formula; symmetry; system; measured; method; remark; result
AgCu3O2; Cmce; -; -; r2SCAN+U; -; "D_calc 6.46 g/cc; energy relative to the most stable decomposition products 63 meV atom⁻¹"
NiVOSeBr; Pmmn; -; -; r2SCAN; -; "intermediate principal plasma energy normalized to the largest 0.90; total solar absorptance of a smooth, flat surface 74 %; visible light transmittance of a film 200 nm thick 3 %; localized surface plasmon resonance quality factor −ε_1/ε_2 at 555 nm 0.00; reflectance at 555 nm 18 %; reflectivity difference ΔR between polarisations at λ = 555 nm 6 points"
Rb6Ag3O2; P-3m1; -; -; rev-vdW-DF2; -; E_form -0.53 eV atom⁻¹
PdHfO4; Imma; -; -; r2SCAN; -; "D_calc 8.49 g/cc; energy relative to the most stable decomposition products 63 meV atom⁻¹; E_coh per atom 5.70 eV atom⁻¹"
NbRuB; Pmma; (311) surface; -; r2SCAN; -; work function Φ 4.48 eV
FeAl3N4; P-43m; temperature: 300; -; r2SCAN; -; "relative weight of four-phonon processes in the scattering of heat-conducting phonons at 300 K (r2SCAN Boltzmann transport) 2.4 %; phonon mean free path at 50% cumulative lattice thermal conductivity at 300 K (BTE, r2SCAN) 262.2 nm"
galena (PbS); Fm-3m; -; refractive index 4.3 (galena, single crystal, absorbing crystal); HSEsol, of the electrons alone, at long wavelengths; -; "double refraction 0.000; refractive index 3.826"
TiNiB; Cmcm; -; -; r2SCAN; -; "orientationally averaged coefficient of linear thermal expansion α_L at 300 K from fully quasiharmonic r²SCAN calculations 8.4 ppm/K; proportion of the positive part of the thermal expansion coefficient α at 300 K cancelled by phonons with Grüneisen parameter γ < 0, from the r2SCAN functional 0.00 %"
Ti4Be2C5; P-3m1; -; -; r2SCAN; -; "shear modulus 209 GPa; E 490 GPa"
Ba2MgF6; P-3m1; -; -; r2SCAN0, of the electrons alone, at long wavelengths; -; "double refraction 0.004; refractive index 1.530"
Na2Li2Ni2Si17; I41/amd; no spin; -; HSE06; -; E_form -0.06 eV atom⁻¹
CuMg5O6; C2/m; -; -; r2SCAN+U; -; E_form -2.66 eV atom⁻¹
Sr3In(BO3)3; R-3; -; -; r2SCAN; -; "shear modulus 47 GPa; E 119 GPa"
SrCaNi2H6; P4/mmm; -; -; r2SCAN, from the optical spectrum; -; free-carrier plasma energy 4.98 eV
Mg5Hg2Ga; I4/mcm; (111) surface; -; r2SCAN; -; surface energy 0.70 J/m^2
Ag4Cd4Ga3AlTe6Se6; P1; -; -; r2SCAN with the gap of HSE06, with independent particles; -; "thin-film extinction coefficient (k) at λ = 248 nm 1.60; Re(ñ) of the film at 248 nm 2.79"
ZnMnS2; P-4m2; -; -; r2SCAN+rVV10; -; "D_calc 3.80 g/cc; energy relative to the most stable decomposition products 10 meV atom⁻¹; E_coh per atom 3.85 eV atom⁻¹"
Sn2GeRuS4; P1; -; -; r2SCAN; -; E_form -0.40 eV atom⁻¹
CaBe2Ge2; P4/nmm; -; density 4.21 g/cm³ (CaBe2Ge2 type, X-ray diffraction); r2SCAN; -; "D_calc 4.26 g/cc; energy relative to the most stable decomposition products 28 meV atom⁻¹; E_coh per atom 3.80 eV atom⁻¹; total DOS at the Fermi energy 0.14 per eV per atom"
CsK4Ba; P-3m1; -; -; revTPSS; -; "D_calc 1.51 g/cc; total DOS at the Fermi energy 1.10 per eV per atom"
Zn2Sb3As; P41; temperature: 300; -; Boltzmann equation in r2SCAN; -; "κ_l,avg (300 K, phonon BTE, r2SCAN) 5.71 W/mK; lattice thermal conductivity along the least conductive direction at 300 K (BTE, r2SCAN) 4.75 W/mK; max/min LTC anisotropy at 300 K (DFT-r2SCAN + BTE) 1.30; average frequency-normalised phonon linewidth at 300 K (Boltzmann transport, r2SCAN) 0.96 %; coherence fraction κ_C/(κ_P + κ_C) at 300 K from r2SCAN BTE calculations 1.59 %"
NaSb5Te8; P2/m; (001) surface; -; r2SCAN+rVV10; -; surface energy 0.16 J/m^2
chalcopyrite CuBSe2; I-42d; temperature: 900, bands: hse06, carriers: electrons, doping: 19; -; strained cells' levels (r2SCAN, without spin-orbit coupling); -; conduction-band deformation potential 2.9 eV
Cu3GeS4; P-43m; -; -; r2SCAN+rVV10; -; bulk modulus B 25 GPa
In3SnO6; R3; -; -; r2SCAN; -; resistivity ρ at 300 K 52.3 μΩ-cm
MgAl2SiO6; R3; temperature: 300, grain: 20; -; Boltzmann equation in the hybrid HSE06; -; "direction-averaged lattice thermal conductivity κ_lat at 300 K from the HSE06 phonon BTE 22.51 W/mK; smallest eigenvalue of κ_lat (HSE06, phonon BTE, T = 300 K) 21.43 W/mK; lattice thermal conductivity anisotropy ratio κ_max/κ_min at 300 K (BTE, HSE06) 1.15; average phonon linewidth-to-frequency ratio at 300 K from the Boltzmann transport equation with HSE06 0.91 %; coherence (tunnelling) conductivity normalised to total κ_L at 300 K (HSE06 + BTE) 2.02 %; average lattice thermal conductivity at 300 K for a grain size of 20 nm (HSE06) 7.8 W/mK"
SnTaS2; P-6m2; (0001) surface; -; r2SCAN; -; surface energy 0.40 J/m^2
Ca5Pb3Zr8O24; R3; -; -; r2SCAN; -; net magnetic moment μ 0.00 Bohr magnetons per atom
Cu7Ag; Pmmm; -; -; r2SCAN with the coupling to phonons; -; r2SCAN electronic specific heat coefficient γ, including any spin-orbit correction 6.06 mJ/(mol K²)
La4CON2; I4/mmm; -; -; PBEsol; the magnetic order is undecided; "largest atom-resolved magnetic moment 0.04 μB; saturation magnetization 0.05 T; abs((N_↑ − N_↓)/(N_↑ + N_↓)) at E_F 7 %"
InGa4N5; I-4; temperature: 300; InGa4N5 (alloy, P63mc): thermal conductivity 4.7 W/(m K) (film, doped, 125 nm, along c, 295 K, time-domain thermoreflectance); Boltzmann equation in PET-MAD, on a structure that the potential relaxed and DFT didn't; -; "ratio of coherences' conductivity κ_C to total lattice thermal conductivity at 300 K (Boltzmann equation, machine-learned force field) 0.00 %; 4-phonon scattering normalised by total scattering for heat-transporting modes at 300 K (phonon Boltzmann equation, MLFF) 4.0 %; mean free path above which phonons carry half of the heat at 300 K (Boltzmann transport, machine-learned potential) 259.7 nm; lattice thermal conductivity κ_a at 300 K (Boltzmann transport, ML potential) 75.53 W/mK; lattice thermal conductivity along the b axis at 300 K from the Boltzmann transport equation with a machine-learning potential 75.53 W/mK; c-axis κ_lat at 300 K from Boltzmann transport with a machine-learned force field 72.68 W/mK"
Tm6SeO12; R-3; -; -; HSE06; 4f levels left out; "calculated smallest direct band-gap energy E_g,dir 4.31 eV; calculated electronic band gap E_g with SOC included 4.16 eV"